Calculated properties

Compound & Space group & System & observed & Theory & Remark & Result \\
\hline
WSeS & #164 & superlattice, 4/4 stacking & WSeS (P3m1): optical gap 1.89 eV (film, 1 layer, 4 K, reflectance contrast and photoluminescence) & GFN1-xTB (tight binding) & - & calculated energy gap 1.19 eV \\
CdZnSeTe & #156 & superlattice, 3/3 stacking & - & Stillinger-Weber (force field) & - & cell volume per atom 28.0 Å³/atom \\
NiCoCrTiSb$_{2}$ & #160 & superlattice, 1/1 stacking & - & PBE & - & density of states within about 0.4 eV of the Fermi energy 0.517 states/eV per atom; spin polarization near E$_{F}$ 84.14 %; highest spin moment of any atom 3.560 μB \\
SnSSe & - & free-standing 2D crystal, bilayer, parallel stacking, Se over S & - & r2SCAN+D3(BJ) & - & interlayer binding energy of the bilayer 0.168 J m⁻² \\
PtSe$_{2}$ & - & free-standing 2D crystal, bilayer, parallel stacking, Se over Pt & - & LDA & - & E$_{vac}$ − E$_{VBM}$ 5.36 eV \\
CuAu-ordered Ga$_{2}$PAs & #115 & - & - & r2SCAN & - & θ$_{D}$ from elastic constants 395.1 K \\
Li2Mg2BiAs & P4mm & 1 + 1 superlattice & - & PET-OMat-S (machine-learned potential) & - & formation energy per atom -0.49 eV atom⁻¹ \\
GeSi$_{2}$ & #141 & - & - & vdW-DF & - & single-crystal elastic constant C44 68.16 GPa; ν (Hill average) 0.181; empirically estimated Vickers hardness 8.520 GPa; longitudinal sound velocity v$_{l}$ (polycrystalline) 6.779 km/s; polycrystalline transverse sound velocity 4.230 km/s; θ$_{D}$ from elastic constants 490.7 K \\
TiHfCN & #6 & superlattice, 2/2 stacking & - & WC & - & cell volume per atom 10.9 Å³/atom \\
HfCoNi & Imma & 1 + 1 superlattice & - & PBEsol & doubtful: it includes the strain energy of another functional's geometry & formation energy per atom -0.43 eV atom⁻¹ \\
SbBiSeTe$_{2}$ & - & free-standing 2D crystal, 180°-twisted bilayer, Te-on-Se stacking & - & PET-MAD-S 1.6+D3(BJ) (machine-learned potential) & - & interlayer binding energy of the bilayer 0.331 J m⁻² \\
SnS$_{2}$ & - & free-standing 2D crystal & - & HSEsol & - & conduction band minimum below the vacuum level 5.03 eV \\
ZrS2 & - & sheet, two layers, parallel, S over a deeper S & - & HSE06 & - & calculated E$_{g}$ (direct) 2.530 eV \\
InTe & - & free-standing 2D crystal & - & PBE+D3(BJ) & - & calculated energy gap 1.63 eV \\
PtRh & #123 & superlattice, 1/1 stacking & - & PW91 & - & density of states within about 0.4 eV of the Fermi energy 1.689 states/eV per atom \\
CrPCl & - & free-standing 2D crystal & - & HSE06 & - & net spin moment 0.67 μB per atom \\
MoSeTe & - & free-standing 2D crystal, untwisted bilayer, Te facing a hollow of the other layer & - & rev-vdW-DF2 & doubtful & conduction band minimum below the vacuum level 5.02 eV \\
Ga$_{2}$SeS & - & free-standing 2D crystal, 180°-twisted bilayer, Se-on-S stacking & - & LDA & - & calculated energy gap 1.60 eV \\
AlCuNi & #107 & - & - & MACE-MPA-0 (machine-learned potential) & - & B$_{0}$ 145 GPa \\
NbSe$_{2}$ & - & free-standing 2D crystal, 180°-twisted bilayer, Se-on-Nb stacking & - & rev-vdW-DF2 & - & density of states within about 0.2 eV of the Fermi energy 0.926 states/eV per atom; interlayer binding energy of the bilayer 0.378 J m⁻² \\
Zn$_{3}$Mg$_{3}$SSe$_{5}$ & #8 & superlattice, 2/2 stacking & - & LDA & - & directionally averaged hole effective mass (harmonic mean) 0.375 m_e \\
cubic BaZrO3 & Pm-3m & - & volume 14.73 Å³/atom (diffraction) & r2SCAN & - & cell volume per atom 14.9 Å³/atom \\
WN & P63/mmc & - & - & LDA (VWN) & - & density of states within about 0.4 eV of the Fermi energy 0.335 states/eV per atom \\
PbAg & #129 & superlattice, 2/2 stacking & - & EAM (force field) & - & cell volume per atom 23.6 Å³/atom \\